Calculated properties

Q: What does PET-OMat-S (machine-learned potential) give for ScBi [Fm-3m]?
A: The bulk modulus is 57 GPa.

Q: What does MACE-MPA-0+D3(BJ) (machine-learned potential) give for triclinic Na<sub>2</sub>CaZrO<sub>4</sub> (sodium calcium zirconium oxide) [P1, triclinic]?
A: The bulk modulus is 90 GPa.

Q: What does GGA-PBEsol give for orthorhombic Zn<sub>3</sub>PBi [Pmm2, orthorhombic]?
A: The volume is 21.6 Å³/atom.

Task: estimate the optB88-vdW result for tetragonal BaFe2As2 [I4/mmm] (+0.8% uniaxial strain along [001]).
Answer: density of states within about 0.2 eV of the Fermi level 0.629 states/eV per atom

Task: estimate the GGA-PBE result for orthorhombic ZrMo<sub>3</sub>Si<sub>8</sub> (zirconium molybdenum silicide) [C222, orthorhombic].
Answer: density of states within about 0.4 eV of the Fermi level 0.402 states/eV per atom

In experiments on unstrained HfO2 (monoclinic, P21/c), the highest zone-centre phonon is 774 cm⁻¹ (highest Raman-active mode, Raman spectroscopy).
Task: estimate the GGA-PBEsol result for rutile HfO<sub>2</sub> [P4<sub>2</sub>/mnm, tetragonal] (-2% uniaxial strain along [100]) (remark: without LO-TO splitting).
Answer: highest zone-center phonon frequency 804 cm-1

Task: estimate the GGA-PBE result for trigonal TaNbN<sub>2</sub> (tantalum niobium nitride) [P3m1, trigonal].
Answer: density of states within about 0.2 eV of the Fermi level 0.248 states/eV per atom and mean Fermi velocity 3.326 10⁵ m/s

Task: estimate the EAM (force field) result for Mo3Ag [Pm-3n].
Answer: lowest optical phonon at the zone centre (negative if imaginary) 128.0 cm⁻¹

Task: estimate the DFT-LDA result for rhombohedral Co-Cu-Sn compound Co<sub>3</sub>Cu<sub>3</sub>Sn<sub>2</sub> [R-3m, rhombohedral].
Answer: net magnetic moment 0.34 μB/atom

Q: What does PET-OMat-S (machine-learned potential) give for full-Heusler NbFe<sub>2</sub>Al (-1.5% biaxial strain in the (001) plane)?
A: The lowest optical phonon at the zone centre (negative if imaginary) is 232.9 cm⁻¹.

Experimentally, Co (Fm-3m) has a Young's modulus of 199.7 GPa (β (fcc), 298 K) and a C11 of 225 GPa (298 K). Experimentally, Co (P63/mmc) has a shear modulus of 77.5 GPa (0 K).
Task: estimate the r²SCAN result for cubic Co [Fm-3m, cubic].
Answer: density of states within about 0.2 eV of the Fermi level 0.643 states/eV per atom, mean Fermi velocity 5.488 10⁵ m/s, spin polarisation near the Fermi level -59.77 %, shear modulus (Hill average) 106.8 GPa, Young's modulus (Hill average) 273.5 GPa and elastic constant C11 281.6 GPa

Q: What does GGA-PBEsol give for monoclinic Zr<sub>2</sub>Ti<sub>2</sub>Hf<sub>3</sub>Si<sub>5</sub> (zirconium titanium hafnium silicide) [C2, monoclinic]?
A: The volume is 17.2 Å³/atom.

Q: What does GGA-PBEsol give for rutile (TiO<sub>2</sub>) (-1% uniaxial strain along [100])?
A: The energy relative to the unstrained cell is 0.443 meV/atom and the uniaxial stress, positive in tension is -1.196 GPa.

Task: estimate the optB88-vdW result for trigonal TaSnSe<sub>4</sub> (tantalum tin selenide) [P-3m1, trigonal] (-1.5% biaxial strain in the (0001) plane).
Answer: volume 24.6 Å³/atom

Task: estimate the GGA-PBE result for CdAg [Pm-3m] (on the lattice of MgAg).
Answer: bulk modulus 94 GPa

Task: estimate the GGA-PBE result for a sheet of VSSe.
Answer: net magnetic moment 0.32 μB/atom

Task: estimate the MACE-MPA-0 (machine-learned potential) result for Mo2Rh3 [P-3m1].
Answer: lowest optical phonon at the zone centre (negative if imaginary) -57.61 cm⁻¹

Measurements on KCl (NaCl structure, Fm-3m) find a band gap of 8.5 eV (approximate value).
Q: What does GLLB-SC give for B2 KCl [Pm-3m]?
A: The theoretical band gap is 9.36 eV.

Task: estimate the GGA-PBE result for PbSnSTe [C2/m] (-1% uniaxial strain along [010]).
Answer: energy relative to the unstrained cell 0.496 meV/atom and uniaxial stress, positive in tension -0.523 GPa

Q: What does SevenNet-0 (machine-learned potential) give for orthorhombic Fe-Pd-Pt-Ni compound Fe<sub>2</sub>PdPt<sub>3</sub>Ni<sub>2</sub> [Cmmm, orthorhombic]?
A: The volume is 13.5 Å³/atom.

Task: estimate the DFT-LDA result for WMo3C4 [P63/mmc] (+2.4% biaxial strain in the (0001) plane).
Answer: density of states within about 0.4 eV of the Fermi level 0.371 states/eV per atom, energy relative to the unstrained cell 25.04 meV/atom and mean in-plane stress, positive in tension 15.73 GPa

Task: estimate the GGA-PBEsol result for Y2GaAlN4 [P2/m] (on the lattice of Y2ScAlN4) (remark: without LO-TO splitting).
Answer: highest zone-center phonon frequency 577 cm-1

Task: estimate the PBE+U result for monoclinic KNaMnF<sub>5</sub> (potassium sodium manganese fluoride) [C2/m, monoclinic].
Answer: lattice constant a 12.22 Å, lattice constant b 5.831 Å, lattice constant c 7.831 Å and β of the conventional cell 117.0 °

In the lab, Na3Bi (P63/mmc) shows a band gap of 0.3 eV (film, 2 layers, 5 K, scanning tunnelling spectroscopy).
Q: What does r²SCAN give for cubic Na-Bi compound Na<sub>3</sub>Bi [Fm-3m, cubic]?
A: The theoretical smallest direct gap is 0.290 eV.

Q: What does rSCAN give for orthorhombic Ga<sub>3</sub>Al<sub>2</sub>Sb<sub>5</sub> (gallium aluminum antimonide) [Imm2, orthorhombic]?
A: The mean electron effective mass is 0.13 m_e.

Q: What does GGA-PBEsol give for wüstite (FeO) (+4.5% uniaxial strain along [111], other dimensions held) (remark: doubtful)?
A: The energy relative to the unstrained cell is 14.54 meV/atom.

Q: What does GGA-PBE give for La3Ni5Ge [Imma]?
A: The lattice constant a is 7.128 Å, the lattice constant b is 12.80 Å and the lattice constant c is 7.315 Å.

In the lab, Sb2S3 (Pnma) shows a = 11.292, b = 3.828, c = 11.205 Å (128 K, diffraction, on the paper's own axes). In the lab, unstrained Sb2S3 (Pnma) shows a density of 4610 kg/m³.
Task: estimate the PBE+D3(BJ) result for orthorhombic Sb<sub>2</sub>S<sub>3</sub> [Pnma, orthorhombic] (-1.5% uniaxial strain along [010]).
Answer: lattice constant a 11.22 Å, lattice constant b 3.788 Å, lattice constant c 10.99 Å, density 4.827 g/cm³, mean distance to the nearest neighbour 2.540 Å and shortest distance from S to its first shell of neighbours 2.503 Å

Q: What does PBE+D3(BJ) give for Hf3Zr2S10 [C2/m] (+2% uniaxial strain along [010], other dimensions held)?
A: The mean distance to the nearest neighbour is 2.541 Å, the shortest distance from Zr to its first shell of neighbours is 2.556 Å and the longest distance from Zr to its first shell of neighbours is 2.568 Å.

Q: What does GGA-PBE give for hexagonal TiSiC<sub>2</sub> [P6<sub>3</sub>mc, hexagonal] (-1.6% biaxial strain in the (11-20) plane) (remark: doubtful)?
A: The static dielectric constant is 19.0.

Task: estimate the PET-OMAD-S+D3(BJ) (machine-learned potential) result for monoclinic YScSi<sub>2</sub>O<sub>7</sub> [C2, monoclinic] (+3% biaxial strain in the (010) plane).
Answer: energy relative to the unstrained cell 17.38 meV/atom and mean in-plane stress, positive in tension 7.739 GPa

As measured, CdS (hexagonal, P63mc) has a density of 4.82 g/cm³ (298 K).
Task: estimate the PBE+D3(BJ) result for hexagonal CdS (cadmium sulfide) [P-6m2, hexagonal].
Answer: density 5.818 g/cm³, mean distance to the nearest neighbour 2.750 Å, lattice constant a 3.733 Å, lattice constant c 3.417 Å and shortest distance from Cd to another atom 2.750 Å